formula	space group	system	measured	theory	remark	result
rhombohedral SnPbLa2O6	R-3	-	-	PET-MAD-S 1.6 (machine-learned potential)	-	cell volume per atom 16.0 Å³ per atom
tetragonal GaYCu2Se4	I-42m	lattice fixed to that of Cu2InGaSe4	-	GGA-PBEsol	without LO-TO splitting	ω_max(Γ) 260 1/cm
cubic NbTiBa2O6	Fm-3m	at 4 GPa	-	r²SCAN	-	cell volume per atom 13.0 Å³ per atom
trigonal WV2	P-3m1	-	-	TM	-	cell volume per atom 14.2 Å³ per atom
rhombohedral Ga4CdP4Se	R3m	+0.5% [0001] uniaxial strain	-	GGA-PBEsol	doubtful	static dielectric constant 12.9
tetragonal Ga2LaSb	P4/mmm	-	-	MACE-MPA-0 (machine-learned potential)	-	bulk elastic modulus 55 GPa
rhombohedral ZnYNS	R-3m	-	-	rVV10	-	computed band gap 0.76 eV
BeCd3S2Se2	R3m	+1% biaxial strain in the (10-10) plane	-	BEEF-vdW	-	cell volume per atom 25.4 Å³ per atom
tetragonal Fe4Y4BC3	I4mm	-	-	HSE	-	computed band gap 0.00 eV
orthorhombic CuIrMo2	Fmmm	-	-	r²SCAN	-	electronic DOS in a window of about ±0.4 eV centered on the Fermi energy 0.935 states/eV per atom; highest zone-center phonon frequency of the computed cell 230.3 1/cm
In2Al5As6Sb	R3m	-	-	r²SCAN	-	cell volume per atom 25.2 Å³ per atom
trigonal Cd3SSeTe	P3m1	-	-	r²SCAN	-	CBM effective mass 0.10 m0
LiInSeS	I212121	-	-	r²SCAN	without LO-TO splitting	ω_max(Γ) 356 1/cm
tetragonal AuNi2CdN	P4/mmm	-	-	GGA-PBEsol	without LO-TO splitting	ω_max(Γ) 521 1/cm
YSn	Cmcm	-	-	SevenNet-0 (machine-learned potential)	-	cell volume per atom 28.1 Å³ per atom
tetragonal Ga3CuBa	I4mm	-	-	GGA-PBEsol	-	electronic DOS in a window of about ±0.2 eV centered on the Fermi energy 0.419 states/eV per atom; VRH shear modulus G 34.04 GPa; Young's modulus (Voigt–Reuss–Hill average) 86.19 GPa; c11 107.1 GPa; c12 24.17 GPa; c13 50.13 GPa
monoclinic SnHfO4	C2/c	(100)-plane biaxial strain: +0.75%	-	MACE-MPA-0 (machine-learned potential)	-	cell volume per atom 11.8 Å³ per atom
cubic RuLuNaH6	F-43m	-	-	vdW-DF2	-	cell volume per atom 9.7 Å³ per atom
tetragonal InSrBa2	P4/mmm	-	-	PET-OMat-S (machine-learned potential)	-	VRH shear modulus G 8.40 GPa; Young's modulus (Voigt–Reuss–Hill average) 20.98 GPa; c11 27.17 GPa; c12 11.14 GPa; c13 8.92 GPa; c33 17.26 GPa
Ti3Nb2AlRu6	C2/m	-	-	HSE	-	computed band gap 0.00 eV
Ca4ZnIn	P4/mmm	-	-	MS0	-	electronic DOS in a window of about ±0.2 eV centered on the Fermi energy 0.691 states/eV per atom
pyrite iridium dioxide	-	-	IrO2 (P42/mnm): volume = 10.68 Å³/atom (diffraction)	PET-MAD-S 1.6 (machine-learned potential)	-	cell volume per atom 9.7 Å³ per atom
monoclinic scandium orthotantalate	C2/c	lattice fixed to that of LuTaO4	-	r²SCAN	-	computed lowest direct band-gap energy E_dir 4.333 eV
trigonal NbTaN2	P31m	-	-	BEEF-vdW	-	cell volume per atom 11.6 Å³ per atom